Computed values

Calculations on PtSSe (P3m1, trigonal) (under 2 GPa) with HSE06+D3(BJ) yield a calculated energy gap of 0.0 eV. Calculations on AuInTe2 (P1) (-0.8% biaxial strain in the (001) plane) with DSH yield a calculated energy gap of 1.7 eV. Calculations on Sn2Al3PtY3 (P-62m, hexagonal) with HSE12s yield a calculated energy gap of 0.0 eV. Calculations on Be4Si3CN8 (C2, monoclinic) (uniaxial strain ∥ [001]: -3.6%, transverse dimensions constant) with B3LYP yield a calculated energy gap of 5.6 eV. Calculations on GeZr2S3Se3 (P3m1) (-0.75% biaxial strain in the (10-10) plane) with HISS yield a calculated energy gap of 0.8 eV. With HSE06, we obtain for TaW4Ru (Cmm2) a calculated energy gap of 0.0 eV. With HSEsol, we obtain for orthorhombic NiGe (uniaxially strained by +1% along [001]) a calculated energy gap of 0.0 eV. Calculations on Mn2CaP2 (P-3m1, trigonal) with PBEsol+DMFT yield a calculated energy gap of 0.0 eV. In experiments on GaLaO3 (Pnma), the band gap is 4.4 eV. With HSE06, we obtain for orthorhombic GaLaO3 a calculated energy gap of 5.5 eV. With r²SCANh, we obtain for CaCuTeF (P4/nmm) (+1.5% biaxial strain in the (001) plane, other dimensions held) a calculated energy gap of 2.7 eV. With CAM-B3LYP, we obtain for CsNaAuBi (Ama2) a calculated energy gap of 3.0 eV. With HISS, we obtain for As2OSeS (P1, triclinic) a calculated energy gap of 1.7 eV. Calculations on AgSrGe3 (I4mm, tetragonal) with SOGGA yield a calculated energy gap of 0.0 eV. Calculations on Ir2VMo (P4/mmm, tetragonal) with optB86b-vdW yield a calculated energy gap of 0.0 eV. With sX-LDA, we obtain for HfGeO4 (I41/amd, tetragonal) a calculated energy gap of 6.0 eV. With DD-r²SCANH, we obtain for AlWO4 (C2/m, monoclinic) (under biaxial strain of +1% in the (001) plane) a calculated energy gap of 2.8 eV. Calculations on Al2Zn2MgCa (P-3m1, trigonal) with WC yield a calculated energy gap of 0.0 eV. Calculations on Ga7PSb6 (I-4m2, tetragonal) with HISS yield a calculated energy gap of 1.1 eV. With HISS, we obtain for Cu4RhSc (F-43m, cubic) (with the lattice vectors of TiRhCu4) a calculated energy gap of 0.0 eV. Calculations on ordered Sr0.5Ca0.5Bi2O4 (Cm, monoclinic) (under biaxial strain of +2.4% in the (100) plane) with HISS yield a calculated energy gap of 4.2 eV. With DD-r²SCANH, we obtain for NbLuO4 (Cmc21, orthorhombic) a calculated energy gap of 5.2 eV. With r²SCAN+D3(BJ)-ATM, we obtain for Ga2In5P5As2 (R3m, rhombohedral) (under biaxial strain of +1.5% in the (0001) plane) a calculated energy gap of 0.5 eV. Measurements on unstrained TiO2 (anatase, I41/amd) find a band gap of 3.2 eV. With DD-RSH-CAM, we obtain for anatase TiO2 (uniaxial strain ∥ [001]: +1.6%, transverse dimensions constant) a calculated energy gap of 4.7 eV. With r²SCANh, we obtain for Sr2Ca2AsS2Cl (Imm2) a calculated energy gap of 2.0 eV.